When wurtzite CdO is calculated with r2SCAN, the average volume per atom is 16 Å^3/atom. In experiments on CdO (Fm-3m), the volume is 12.95 Å³/atom (diffraction).

We ran r2SCANh on alpha-quartz GeO2 and found that its calculated lowest direct bandgap is 5.112 eV. As measured, it has a band gap of 6.6 eV (hexagonal, quartz type).

We ran PBEsol on InAl7N8 (space group Pm) (on the lattice of GaAl7N8) and found that its average nearest-neighbor distance ⟨dNN⟩ is 1.877 angstrom and its average nearest-neighbor distance at the 4-coordinate In site is 2.083 angstrom.

We ran PBE on Ti3Co2NiSi3 (space group Amm2) (+1.5% uniaxial strain along [100]) and found that its D(E) averaged from about 0.2 eV below to about 0.2 eV above EF is 0.712 states/eV per atom.

We ran PBE+D3 on Bi2TeSe (space group P3m1) (remark: doubtful: it includes the strain energy of another functional's geometry) and found that its heat of formation is -0.3 eV/atom.

When CuPt-ordered In0.5Ga0.5As is calculated with PBEsol, the a-axis length is 4.155 angstrom, the lattice parameter c is 20.43 angstrom, the density is 5.454 g/cm^3, the average nearest-neighbor distance ⟨dNN⟩ is 2.499 angstrom, the minimum first-shell coordination distance d_min of As is 2.447 angstrom and the d_max from As to its first coordination shell is 2.634 angstrom.

When ordered Mg0.5Zn0.5O (space group R3m) (+1.2% uniaxial strain along [11-20]) is calculated with LDA, the average volume per atom is 12 Å^3/atom.

We ran r2SCAN on ordered Ba0.5Sr0.5ZrO3 (space group P4/mmm) (+3% biaxial strain in the (001) plane, other dimensions held) and found that its average electron effective mass is 0.55 mₑ.

When NaI3 (space group I4/mmm) is calculated with PBE+D3(BJ), the heat of formation is -0.9 eV/atom.

We ran PBEsol on Zr3Al3C5 (space group P63/mmc) and found that its average volume per atom is 12 Å^3/atom.

When ThIr2Si2 (space group P4/nmm) (+1.5% biaxial strain in the (001) plane) is calculated with rev-vdW-DF2, the D(E) averaged from about 0.2 eV below to about 0.2 eV above EF is 0.510 states/eV per atom.

We ran PBE0 on SnGe3Te4 (space group Cm) (-0.5% biaxial strain in the (001) plane) and found that its calculated lowest direct bandgap is 1.445 eV.